Simulation summary

compound	symmetry	system	method	remark	result	experiment
ScAuSn	-	slab cut parallel to the (10-10) plane, thickness: approx. 8 Å, indexing: ordered cell, substitution: Ag for outermost Au	HSE06	-	density of electronic states g(E) within roughly 0.2 eV on either side of the Fermi level 0.448 states/eV per atom	-
Hf<sub>2</sub>ZrCr<sub>2</sub>N<sub>5</sub>	R-3m	neutral Hf antisite on the Zr site (Hf<sub>Zr</sub>), 40-site supercell	r2SCAN	-	density of electronic states g(E) within roughly 0.4 eV on either side of the Fermi level 0.280 states/eV per atom; spin polarisation of the electronic states near the Fermi level 3.72 %; cell spin magnetic moment 21.9 Bohr magnetons; largest local magnetic moment (spin contribution) 2.584 Bohr magnetons	-
Co<sub>4</sub>Pt<sub>5</sub>	I4/mmm	Au at the Pt position (Au<sub>Pt</sub>) (next to 8 Co and 4 Pt), 1 of 15 replaced	SCAN+rVV10	-	density of electronic states g(E) within roughly 0.4 eV on either side of the Fermi level 0.732 states/eV per atom; spin polarisation of the electronic states near the Fermi level -47.83 %; largest local magnetic moment (spin contribution) 2.169 Bohr magnetons	-
MnFe<sub>2</sub>Co<sub>3</sub>(110) surface	P4/mmm	8.0 Å thin film	HSE06	-	net spin moment 2.59 μB per atom	-
FeBi2F8	C2/m	(001) surface, 8.8 Å film	PBEsol	-	surface energy γ 0.32 J/m^2	-
Nb<sub>4</sub>GeC<sub>2</sub>Sb	P-6m2	neutral missing Nb atom (V<sub>Nb</sub>) (site 1 of 2), 32-site supercell	PBEsol	-	density of electronic states g(E) within roughly 0.4 eV on either side of the Fermi level 0.451 states/eV per atom	-
MgPt<sub>8</sub>(110) surface	I4/mmm	5.9 Å thin film	PBEsol	-	calculated energy gap 0.00 eV	-
Ta<sub>8</sub>Rh(110) surface	I4/mmm	13.6 Å thin film	HSEsol	-	calculated energy gap 0.00 eV	-
ordered Mg<sub>0.25</sub>Cd<sub>0.5</sub>Hg<sub>0.25</sub>Te	-	slab cut parallel to the (11-20) plane, thickness ~9 Å, S replacing the outermost Te atoms	LDA	-	valence band maximum below the vacuum level 5.77 eV	-
Sc<sub>3</sub>NiGa<sub>3</sub>Ge<sub>2</sub>	P-62m	-	SevenNet-0 (machine-learned potential)	-	atomic volume 16.9 Å^3/atom	-
MnNi<sub>3</sub>Ga<sub>2</sub>	P-3m1	-	LDA	-	net spin moment 0.64 μB per atom	-
HBiSe<sub>2</sub>O<sub>6</sub>	Cmc2<sub>1</sub>	2D sheet, N = 3 layers	HSE12	-	calculated lowest direct band-gap energy E<sub>dir</sub> 4.050 eV	-
NbCoGe	F-43m	(110) surface, 14.0 Å film	HSE06	doubtful: it includes the strain energy of another functional's geometry	surface energy γ 2.76 J/m^2	-
ordered Mg<sub>0.25</sub>Hg<sub>0.5</sub>Zn<sub>0.25</sub>S(11-20) surface	R3m	6.0 Å thin film	AM05	-	EA 3.74 eV	-
LaN2	C2/c	(010) surface, 8.2 Å film	PBEsol	-	work function Φ 2.43 eV	-
RhPt<sub>5</sub>In<sub>2</sub>	Pbam	neutral missing Pt atom (V<sub>Pt</sub>) (site 3 of 3), 32-atom host supercell, chemical potentials taken from the elemental phases	r2SCAN	-	formation enthalpy 1.24 eV	-
HfZr<sub>3</sub>NbN<sub>5</sub>	R3m	neutral B interstitial (B<sub>i</sub>), 30-atom host supercell, chemical potentials taken from the elemental phases	r²SCAN+D3(BJ)-ATM	-	formation enthalpy 3.74 eV	-
Ca5RhPd4	P4/mmm	-	r²SCAN+SOC	doubtful: it includes the strain energy of another functional's geometry	E<sub>form</sub> -0.58 eV/atom	-
KAuBr3	C2/m	(100) surface, 16.2 Å film	r2SCAN	-	valence band maximum below the vacuum level 5.80 eV	-
ordered PtSe<sub>1.4</sub>S<sub>0.2</sub>Te<sub>0.4</sub>	P-1	near pair	LDA	doubtful: it includes the strain energy of another functional's geometry	pair interaction energy E<sub>int</sub> (negative values indicate attraction) -0.021 eV	-
PtPd<sub>12</sub>Sn<sub>3</sub>	P4/mmm	Zn at the Pd position (Zn<sub>Pd</sub>) (site 2 of 5), 1 of 24 replaced	LDA	-	calculated HOMO-LUMO gap 0.000 eV	-
ilmenite-type magnesium metagermanate	-	Lu at the Mg position (Lu<sub>Mg</sub>), 1 of 8 replaced	GAM	-	calculated largest spacing between adjacent energy levels near the Fermi level 3.732 eV; calculated HOMO-LUMO gap 0.000 eV	undoped MgGeO3 (Pbca): optical gap 5.68 eV (polycrystal, 295 K, diffuse reflectance)
V<sub>9</sub>W<sub>4</sub>	R-3m	-	r²SCAN+SOC	-	density of electronic states g(E) within roughly 0.4 eV on either side of the Fermi level 0.794 states/eV per atom	-
Co<sub>5</sub>CuGa<sub>4</sub>(110) surface	P4/mmm	8.0 Å thin film	BEEF-vdW	-	density of electronic states g(E) within roughly 0.2 eV on either side of the Fermi level 0.982 states/eV per atom; spin polarisation of the electronic states near the Fermi level -48.93 %; largest local magnetic moment (spin contribution) 1.406 Bohr magnetons	-
SrRuFeO<sub>6</sub>	P312	-	PBEsol+DMFT	-	largest long-lived d-shell local moment in the paramagnetic state 2.891 Bohr magnetons; instantaneous d-shell moment (maximum over sites) 3.136 Bohr magnetons	-
Hf<sub>2</sub>Nb<sub>2</sub>WC<sub>5</sub>	R3m	N at the C position (N<sub>C</sub>) (next to 3 Hf and 3 W), 1 of 20 replaced	r2SCAN	-	a 3.195 Å; cell length c 39.06 Å; average distance from the impurity site to the 6 nearest atoms 2.330 Å; relative change in volume per atom 0.063 %	-
Ta2Mo2CN	P-3m1	(11-20) surface, 9.3 Å film	LDA	-	density of electronic states g(E) within roughly 0.2 eV on either side of the Fermi level 0.623 states/eV per atom	-
Pd<sub>8</sub>Au(100) surface	I4/mmm	4.1 Å thin film	HSEsol	-	work function Φ 4.63 eV	-
NpNi<sub>2</sub>Ge<sub>2</sub>(100) surface	I4/mmm	4.0 Å thin film	SOGGA	not the ground state	net spin moment 0.79 μB per atom	-
Zr4AuAs	P4/mcc	(101) surface, 6.3 Å film	HSE12s+SOC	-	calculated energy gap 0.00 eV	-
Ta2NbWS8	Pmm2	neutral W-on-Ta antisite (site 1 of 2), 24-atom cell	LDA	-	density of electronic states g(E) within roughly 0.4 eV on either side of the Fermi level 0.527 states/eV per atom	-
YHSe<sub>2</sub>	-	neutral missing Y atom (V<sub>Y</sub>) in a sheet, 32-atom host supercell, chemical potentials taken from the elemental phases	r2SCAN	-	formation enthalpy 8.34 eV	-